Na2Ti2As2O [I4/mmm] by BEEF-vdW → E$_{form}$ -1.24 eV per atom
rock-salt CTa by DFT-LDA → polycrystalline shear modulus G 241 GPa, tensile modulus (isotropic) 590 GPa, ν (polycrystalline) 0.227, elastic stiffness coefficient c$_{11}$ 819 GPa, elastic stiffness coefficient c$_{12}$ 132 GPa, elastic stiffness coefficient c$_{13}$ 132 GPa [lab value: shear modulus 220 GPa (B1, 300 K), Young's modulus 560 GPa, Poisson's ratio 0.24 (298 K), C11 550 GPa (B1, single crystal, neutron data), C12 150 GPa (B1, single crystal, neutron data)]
EuZn2P2 [P-3m1] by vdW-DF3-opt2 → spin moment of europium 6.70 μ_B
Cs$_{2}$HgS$_{8}$Sn$_{3}$ [#19] by DFT (PBEsol) → mean atomic volume 30.4 Å³ per atom [lab value: volume 30.25 Å³/atom (293 K, diffraction)]